First-principles data

compound; space group; system; theory; remark; result; lab value
α-tin(II) oxide; -; indium substitutional on tin (In_Sn), 1/16 substitution; PBE+D3(BJ); -; "lattice constant a 3.820 Å; lattice constant c 4.741 Å; mean distance from the doped site to its 4 nearest neighbours 2.343 Å; change in volume per atom -1.102 %"; -
(11-20)-oriented CdHg4SeTe4 surface; R3m, no. 160; 6.8 Å thick layer; PET-OMAD-S (machine-learned potential); -; surface energy 0.19 J/m²; -
(11-20)-oriented ZnMgO2 surface; P3m1, no. 156; 4.9 Å thick layer; DFT-HSE06; -; calculated smallest direct gap 3.858 eV; ZnMgO2 (alloy, P63mc): band gap 4.5 eV (film)
(0001)-oriented beta-trigermanium tetranitride surface; -; 6.2 Å thick layer; HSE06@PBE; -; ionization energy 7.07 eV; -
(11-20)-oriented NiAs-type chromium monoantimonide surface; -; 8.0 Å thick layer; DFT-PBEsol; -; magnetic moment 1.50 μB per atom; -
TaMoS4; P-6m2; Re substituting for Mo, under -1.2% of biaxial strain in the (0001) plane, 1 in 4; r²SCAN+rVV10; doubtful: it includes the strain energy of another functional's geometry; substitution energy 1.45 eV; -
(110)-oriented Mo2Ta surface; Fmmm, no. 69; 6.6 Å thick layer; DFT (LDA); -; density of states within about 0.2 eV of the Fermi level 1.121 states/eV per atom; -
SnFe8Ti4C3; Pm-3m, no. 221; -; DFT (LDA); -; "density of states within about 0.4 eV of the Fermi level 0.399 states/eV per atom; highest zone-centre vibration of the computed cell 406.6 cm⁻¹"; -
(100)-oriented tetragonal hafnium dioxide surface; -; 5.4 Å thick layer; DFT (LDA); -; ionization energy 5.26 eV; -
SiSn; R3m, no. 160; -; DFT-PBE; -; density of states within about 0.4 eV of the Fermi level 0.128 states/eV per atom; -
Hg2CdZnI8; I-42m, no. 121; -; PET-OMAD-S+D3(BJ) (machine-learned potential); -; "shear modulus (Hill average) 7.84 GPa; Young's modulus (Hill average) 20.82 GPa; highest zone-centre vibration of the computed cell 197.6 cm⁻¹; energy of mixing from CdHgI4 and ZnHgI4 in the P-4m2 structure -1.147 meV/atom"; -
SbAsO4; -; sheet; HSE06@PBE; -; "calculated widest gap near the Fermi level 5.124 eV; calculated gap between filled and empty levels 5.124 eV"; -